[PBE] zincblende Si0.5Ge0.5 in F-43m, No. 216, Ga substitutional on Si (GaSi), doped with 3.7% gallium: computed widest gap near the Fermi level = 0.540 eV, computed gap between filled and empty levels = 0.000 eV [experiment: Si0.5Ge0.5 (alloy, amorphous): optical gap = 1.43 eV (film, hydrogenated a-Si,Ge:H, about 50 at.% Ge, magnetron sputtered, Tauc plot)]
[HSE06] Al2MgSiO6 in P-3m1, No. 164: computed widest gap near the Fermi level = 3.093 eV, computed gap between filled and empty levels = 3.093 eV
[HSE03] SnSi2Ge3 in Cm, No. 8, neutral Si on the Ge site (SiGe) (next to 1 Ge, 1 Si and 2 Sn), cell size N_atoms = 36: computed widest gap near the Fermi level = 0.813 eV, computed gap between filled and empty levels = 0.813 eV
[HSE06] ordered BiSbSe0.5Te2.5, freestanding sheet: computed widest gap near the Fermi level = 1.087 eV, computed gap between filled and empty levels = 1.087 eV
[r²SCAN] Cd2SrAs2 in P-3m1, No. 164: computed widest gap near the Fermi level = 0.656 eV, computed gap between filled and empty levels = 0.656 eV
[HSE06] In2BiSbTe6, neutral vacant In site (VIn) (site 2 of 2) in a sheet, cell size N_atoms = 20: computed widest gap near the Fermi level = 0.534 eV, computed gap between filled and empty levels = 0.000 eV
[PBE] β-trilithium phosphate: computed widest gap near the Fermi level = 5.922 eV, computed gap between filled and empty levels = 5.922 eV [experiment: Li3PO4 (Pnma): optical gap = 8.37 eV (single crystal, 78 K, optical absorption edge at K = 100 cm-1)]
[LDA] ordered ScIn0.5Ga0.5O3 in R3, No. 146, Sn substitutional on Ga (SnGa), 1/4 substitution: computed widest gap near the Fermi level = 2.646 eV, computed gap between filled and empty levels = 0.000 eV
[PBE0@PBE] InGaSe2, sheet: computed widest gap near the Fermi level = 2.921 eV, computed gap between filled and empty levels = 2.921 eV
[PBE] Cu7AgO4 in P2/m, No. 10, N substitutional on O (NO) (4-fold site), 1/8 substitution: computed widest gap near the Fermi level = 0.529 eV, computed gap between filled and empty levels = 0.000 eV
[PBE0@PBE] α-cristobalite SiO2 in P41212: computed widest gap near the Fermi level = 8.088 eV, computed gap between filled and empty levels = 8.088 eV [experiment: SiO2 (phase not stated): band gap = 9.0 eV (300 K)]
[MS2] ordered Sn0.2Ge0.8Se0.4Te0.6 in Cm, No. 8: computed widest gap near the Fermi level = 0.257 eV, computed gap between filled and empty levels = 0.257 eV